CdCl2 in Pnnm, on the lattice of CaCl2
functional: PBEsol
remark: without LO-TO splitting
highest-frequency Γ mode without LO–TO splitting: 241 cm-1

TiNb2TaC4 in P2/m
functional: r2SCAN
remark: without LO-TO splitting
highest-frequency Γ mode without LO–TO splitting: 716 cm-1

cubic perovskite rubidium trifluorozincate
functional: vdW-DF
remark: without LO-TO splitting
highest-frequency Γ mode without LO–TO splitting: 346 cm-1

antifluorite dirubidium selenide, +2.4% (110) biaxial strain
functional: r2SCAN+D3(BJ)-ATM
remark: without LO-TO splitting
highest-frequency Γ mode without LO–TO splitting: 103 cm-1

Cs2SnI6 in Fm-3m
functional: LDA
remark: without LO-TO splitting
highest-frequency Γ mode without LO–TO splitting: 168 cm-1

Y2TaNbO8 in C2, +0.75% [001] uniaxial strain
functional: PBEsol
remark: without LO-TO splitting
highest-frequency Γ mode without LO–TO splitting: 799 cm-1

body-centered tetragonal zinc monoxide
functional: rigid-ion Morse (force field)
remark: without LO-TO splitting
highest-frequency Γ mode without LO–TO splitting: 723 cm-1
measured: ZnO (P63mc): highest zone-centre phonon = 552 cm⁻¹ (the silent B1 mode, at 10 K, by inelastic neutron scattering, on a single crystal)

Mo2Te3S, 2D sheet, isotropic in-plane strain of +2.4%
functional: SevenNet-0 (machine-learned potential)
remark: without LO-TO splitting
highest-frequency Γ mode without LO–TO splitting: 298 cm-1

4H-Cu in P63/mmc, +1% uniaxial strain along [11-20]
functional: PET-OMat-S (machine-learned potential)
remark: without LO-TO splitting
highest-frequency Γ mode without LO–TO splitting: 246 cm-1

4H-carborundum in P63mc, at 9 GPa
functional: PBEsol
remark: without LO-TO splitting
highest-frequency Γ mode without LO–TO splitting: 948 cm-1
measured: SiC (3-layer polytype, F-43m) at ambient pressure: highest zone-centre phonon = 795 cm⁻¹ (Raman)

Al2PAs in P3m1, -4.5% (11-20) biaxial strain
functional: PBEsol
remark: without LO-TO splitting
highest-frequency Γ mode without LO–TO splitting: 479 cm-1

Ca2NiWO6 in Fm-3m
functional: PBEsol
remark: without LO-TO splitting
highest-frequency Γ mode without LO–TO splitting: 887 cm-1